Calculated properties

When GaF3 in R-3c is calculated with revTPSS, the theoretical band-gap energy is 5.12 eV. When it is measured, the band gap is 9.8 eV. We ran optB86b-vdW on zircon-type CrYO4 and found that its theoretical band-gap energy is 0.00 eV. We ran HISS on antifluorite K2Te (on the r2SCAN+rVV10 structure) and found that its theoretical band-gap energy is 3.27 eV. When B2 CsI (on the r2SCAN+rVV10 structure) is calculated with evGW0, the theoretical band-gap energy is 6.59 eV. In experiments on it, the band gap is 6.2 eV. We ran BLYP on BeSO4 in I-4, No. 82 and found that its theoretical band-gap energy is 6.75 eV. When VOCl in Pmmn (on the r2SCAN+U+rVV10 structure) is calculated with B3LYP, the theoretical band-gap energy is 3.16 eV. As measured, it has an optical gap of 2.1 eV (roughly, at an unstated temperature, by optical absorption, on thin flakes). When RhSb3 in Im-3 is calculated with PBE0, the theoretical band-gap energy is 0.74 eV. When TlAsSe2 in P2_1/c, No. 14 (on the r2SCAN+rVV10 structure) is calculated with GLLB-SC, the theoretical band-gap energy is 1.75 eV. When CdTbCsSe3 in Cmcm, No. 63 is calculated with SCAN (remark: 4f levels left out), the theoretical band-gap energy is 2.59 eV. Experimentally, CdTbCsSe3 (Cmcm) has a band gap of 2.67 eV (single crystal, (010) face). We ran r²SCANh on SnAg2BaS4 in I222, No. 23 (on the r2SCAN structure) and found that its theoretical band-gap energy is 1.39 eV. In the lab, it shows an optical gap of 1.77 eV (at room temperature, by diffuse reflectance, on a polycrystalline sample). We ran HSE on YbKSiS4 in P2_1, No. 4 and found that its theoretical band-gap energy is 2.12 eV. In the lab, YbKSiS4 (monoclinic) shows a band gap of 2.34 eV (single crystal). We ran PBE0 on Ti2Sm2O5S2 in I4/mmm, No. 139 (remark: 4f levels left out) and found that its theoretical band-gap energy is 2.71 eV. Experiment gives it a band gap of 2.0 eV (approximate value). We ran mTASK on ilmenite TiNiO3 in R-3, No. 148 (on the r2SCAN+U structure) and found that its theoretical band-gap energy is 2.82 eV. We ran PBE0 on wurtzite-derived Zn2PN3 (on the r2SCAN structure) and found that its theoretical band-gap energy is 4.90 eV. As measured, Zn2PN3 (Cmc21) has a band gap of 3.8 eV (powder, 295 K, diffuse reflectance). We ran B3LYP on NbKO3 in Pm-3m, No. 221 and found that its theoretical band-gap energy is 3.17 eV. When Ce15B8N25 in R-3c, No. 167 is calculated with r²SCAN, the theoretical band-gap energy is 0.00 eV. We ran HSEsol on SnTl2S3 in C2/m, No. 12 and found that its theoretical band-gap energy is 1.30 eV. Experimentally, it has a band gap of 1.44 eV (monoclinic). When RuIn3 in P42/mnm (on the r2SCAN structure) is calculated with r²SCAN with spin-orbit coupling, the theoretical band-gap energy is 0.39 eV. We ran TASK on sulvanite-type NbCu3Se4 (on the r2SCAN structure) and found that its theoretical band-gap energy is 1.79 eV. Experiment gives it a band gap of 2.14 eV (powder, optical absorption). We ran HSE06+D3 on topaz-OH (Al2SiO6H2) in Pnma, No. 62 and found that its theoretical band-gap energy is 7.68 eV. We ran r²SCANh on Pb3Bi(PO4)3 in Cc (on the r2SCAN structure) and found that its theoretical band-gap energy is 5.02 eV. When Sr5Nb4O15 in P-3c1 is calculated with B3LYP, the theoretical band-gap energy is 4.72 eV. Experiment gives Sr5Nb4O15 (P-3c1) an optical gap of 4.04 eV (at an unstated temperature, from the onset of diffuse reflectance, on a powder). When spinel Fe2MnO4 is calculated with HSE, the theoretical band-gap energy is 1.64 eV. As measured, Fe2MnO4 (Fd-3m) has a band gap of 1.5 eV (nanostructure, 6 nm, diffuse reflectance). We ran PBE0 on Hg2SO4 in P2/c and found that its theoretical band-gap energy is 4.08 eV. When RhAs3 in Im-3, No. 204 is calculated with r²SCAN0, the theoretical band-gap energy is 0.72 eV. We ran HSE06 with spin-orbit coupling on K3Nb2AsSe11 in Cc (on the r2SCAN+rVV10 structure) and found that its theoretical band-gap energy is 1.91 eV. We ran HSE on Bi4GeTe7 in P-3m1, No. 164 and found that its theoretical band-gap energy is 1.21 eV. When it is measured, the band gap is 0.21 eV (powder, temperature dependence of resistivity in the intrinsic region). We ran HISS on AsI3 in R-3 (on the r2SCAN+rVV10 structure) and found that its theoretical band-gap energy is 3.08 eV. As measured, it has a band gap of 2.54 eV (single crystal, linear extrapolation to 0 K). We ran B3LYP on wolframite-type MoMgO4 and found that its theoretical band-gap energy is 4.30 eV. As measured, MoMgO4 (C2/m) has a band gap of 4.97 eV (single crystal, optical absorption edge). We ran HSE06+D3 on zircon-type ZrSiO4 and found that its theoretical band-gap energy is 6.60 eV. In the lab, it shows a band gap of 6.5 eV (body-centred tetragonal, approximate). When half-Heusler NiYSb (on the r2SCAN structure) is calculated with r²SCAN0, the theoretical band-gap energy is 1.11 eV. When Ti5BaO11 in P2_1/c, No. 14 is calculated with r²SCAN0, the theoretical band-gap energy is 5.45 eV.